Q: What does MACE-MPA-0+D3(BJ) (machine-learned potential) give for MgSnN2 (magnesium tin nitride) (space group P3m1) (-1% isotropic strain within the (0001) plane)?
A: The volume per atom is 14.0 Å^3/atom.

When unstrained Se (P3121) is measured, the volume is 27.26 Å³/atom (diffraction).
Q: What does PBE+D3(BJ) give for trigonal selenium (space group P3_221) (+0.8% isotropic strain within the (10-10) plane)?
A: The volume per atom is 24.4 Å^3/atom.

Q: What does LAK give for cubic tantalum nitride (remark: without LO-TO splitting)?
A: The maximum zone-center phonon frequency (no LO-TO splitting) is 375 cm-1.

Task: estimate the SevenNet-0 (machine-learned potential) result for Ga3AsBi2 (space group P3m1).
Answer: volume per atom 29.8 Å^3/atom